Compound & Space group & Case & Functional & Computed minimum direct band gap [eV] & expt. \\
\hline
LiAuTa$_2$O$_6$ & R3 & - & GW (G0W0@PBE) & 2.907 & - \\
Ba$_3$ZnP$_2$S & P4/mmm & under 1 GPa & WC & 0.677 & - \\
Cd$_2$ZnSeTe$_2$ & Imm2 & +2% isotropic strain within the (100) plane & HSE06@PBE & 1.052 & - \\
YScAl$_2$O$_6$ & P-3m1 & - & r2SCAN meta-GGA & 4.981 & - \\
SrSnS$_3$ & Pnma & +4.5% uniaxial strain parallel to [100] & DFT (PBEsol) & 0.977 & - \\
InBPSb & R3m & under 3 GPa & DFT (PBEsol) & 0.727 & - \\
monoclinic indium germanate & - & +3% isotropic strain within the (001) plane & HSE06@PBE & 3.473 & unstrained In2Ge2O7 (C2/m): band gap 4.43 eV \\
SiO$_2$ (silicon dioxide) & P6$_3$22 & +2.4% isotropic strain within the (0001) plane & HSE06@PBE & 7.185 & unstrained SiO2 (P42/mnm): optical gap 8.75 eV (single crystal, 290 K, optical absorption threshold) \\